DFT results

r2SCAN gives Mn5SiB2 (I4/mcm) an a-axis CTE at 300 K of 9.7 10⁻⁶/K, an αb (300 K) of 9.7 10⁻⁶/K and a c-axis CTE at 300 K of 13.1 10⁻⁶/K.
r2SCAN gives ZrSiO4 (I41/amd) an a-axis CTE at 300 K of 2.2 10⁻⁶/K, an αb (300 K) of 2.2 10⁻⁶/K and a c-axis CTE at 300 K of 4.2 10⁻⁶/K. Experiment gives it a linear thermal expansion coefficient of 4 10⁻⁶/K (zircon, in the basal plane, 293 K) and a linear thermal expansion coefficient of 6.2 10⁻⁶/K (single crystal, along c, average coefficient).
r2SCAN gives SrAg2Si2 (I4/mmm) an a-axis CTE at 300 K of 22.0 10⁻⁶/K, an αb (300 K) of 22.0 10⁻⁶/K and a c-axis CTE at 300 K of 6.5 10⁻⁶/K.
r2SCAN predicts that BaZrN2 (P4/nmm) has an a-axis CTE at 300 K of 7.0 10⁻⁶/K, an αb (300 K) of 7.0 10⁻⁶/K and a c-axis CTE at 300 K of 9.6 10⁻⁶/K.
r2SCAN predicts that TaW7 (P4/mmm) has an a-axis CTE at 300 K of 4.2 10⁻⁶/K, an αb (300 K) of 4.2 10⁻⁶/K and a c-axis CTE at 300 K of 4.3 10⁻⁶/K.
r2SCAN+rVV10 predicts that ordered Hg0.5Cd0.5Te (P3m1) has an a-axis CTE at 300 K of 3.2 10⁻⁶/K, an αb (300 K) of 3.2 10⁻⁶/K and a c-axis CTE at 300 K of 4.8 10⁻⁶/K.
r2SCAN gives Lu2Si2O7 (C2/m) an a-axis CTE at 300 K of 2.9 10⁻⁶/K, an αb (300 K) of 2.9 10⁻⁶/K and a c-axis CTE at 300 K of 0.2 10⁻⁶/K. In experiments on Lu2Si2O7 (C2/m), the linear thermal expansion coefficient is 5.4 10⁻⁶/K (polycrystal, 295 to 1523 K, dilatometry up to 1250 °C).
r2SCAN predicts that KZn2(BO3)Cl2 (R32) has an a-axis CTE at 300 K of -1.8 10⁻⁶/K, an αb (300 K) of -1.8 10⁻⁶/K and a c-axis CTE at 300 K of 35.0 10⁻⁶/K.
r2SCAN predicts that chalcopyrite-type ZnGeP2 has an a-axis CTE at 300 K of 7.1 10⁻⁶/K, an αb (300 K) of 7.1 10⁻⁶/K and a c-axis CTE at 300 K of 4.9 10⁻⁶/K. In experiments on ZnGeP2 (I-42d), the linear thermal expansion coefficient is 5 10⁻⁶/K (tetragonal, single crystal, along c).
r2SCAN predicts that Cu4TiS4 (I-42m) has an a-axis CTE at 300 K of 14.3 10⁻⁶/K, an αb (300 K) of 14.3 10⁻⁶/K and a c-axis CTE at 300 K of 9.8 10⁻⁶/K.
r2SCAN predicts that SrCuAs (P63/mmc) has an a-axis CTE at 300 K of 13.5 10⁻⁶/K, an αb (300 K) of 13.5 10⁻⁶/K and a c-axis CTE at 300 K of 16.6 10⁻⁶/K.